First-principles data

LDA predicts that TiIn intermetallic (space group R-3m, no. 166) (remark: doubtful: it includes the strain energy of another functional's geometry) has an enthalpy of formation of -0.03 eV per atom. GGA-PBEsol predicts that HfGeO4 (space group Pmn21, no. 31) (+0.8% isotropic strain within the (001) plane) has a volume per atom of 17.8 A^3/atom. In the lab, unstrained HfGeO4 (I41/a) shows a volume of 10.34 Å³/atom (diffraction). SevenNet-0 (machine-learned potential) gives the titanium oxide TiO2 (space group Fm-3m, no. 225) (constrained to the ZrO2 lattice) a C11 of 357.5 GPa, a C12 of -2.04 GPa and a C44 of -0.59 GPa. SevenNet-l3i5 (machine-learned potential) gives pyrite-type RuO2 a volume per atom of 9.8 A^3/atom. When RuO2 (P42/mnm) is measured, the volume is 10.45 Å³/atom (diffraction). rev-vdW-DF2 gives PtP2SnSe6 (space group C2, no. 5) a volume per atom of 26.2 A^3/atom. GFN1-xTB (tight binding) predicts that Ga3NO3 (space group R-3m, no. 166) ([11-20] axis strained uniaxially by +2%) has a volume per atom of 11.4 A^3/atom. GGA-PBE gives NbW2Mo (space group P2/m) (-1% biaxial strain in the (001) plane) a density of states N(E) averaged over approximately EF ± 0.2 eV of 0.422 states/eV per atom, an average band velocity magnitude at EF of 7.583 10⁵ m/s, an elastic strain energy of 4.368 meV/atom and an average in-plane normal stress (+ tensile, − compressive) of -4.386 GPa. GGA-PBEsol predicts that RuCo2NiSi8 (space group Cmmm) (+2% biaxial strain in the (001) plane) has an a of 7.764 Å, a lattice parameter b of 11.22 Å, a lattice constant c of 3.708 Å, a density of 5.164 g/cm³, a mean nearest-neighbour (NN) spacing of 2.331 Å and a shortest Co–neighbor distance in the first coordination shell of 2.309 Å.